{"compound": "trigonal ScCu2GaO4", "space_group": "P-3m1", "method": "DFT-PBE", "volume [Å³ per atom]": 12.2}
{"compound": "perovskite KMgH3", "system": "under biaxial strain of +1.5% in the (001) plane", "method": "DFT-PBE", "volume [Å³ per atom]": 13.3, "experimental value": "unstrained KMgH3 (Pm-3m): volume 13.04 Å³/atom (diffraction)"}
{"compound": "B2 NaBr", "method": "DFT (LDA)", "volume [Å³ per atom]": 23.5, "experimental value": "NaBr (Fm-3m): volume 26.65 Å³/atom (305 K, diffraction)"}
{"compound": "C3Si", "space_group": "P3m1", "method": "PET-OMat-S (machine-learned potential)", "volume [Å³ per atom]": 8.2}
{"compound": "vacancy-ordered double perovskite Cs2PtCl6", "system": "-0.5% uniaxial deformation along [111]", "method": "SCAN", "volume [Å³ per atom]": 29.8, "experimental value": "unstrained Cs2PtCl6 (Fm-3m): volume 29.35 Å³/atom (diffraction)"}
{"compound": "Ba2BiTaO6", "space_group": "P4/mmm", "system": "at 8 GPa", "method": "DFT (LDA)", "volume [Å³ per atom]": 14.6}
{"compound": "hexagonal Ba2CuS3", "space_group": "P-6", "method": "DFT-PBE", "volume [Å³ per atom]": 35.6}
{"compound": "hcp Y", "space_group": "P63/mmc", "method": "DFT-PBE", "volume [Å³ per atom]": 32.9, "experimental value": "volume 33.18 Å³/atom (diffraction)"}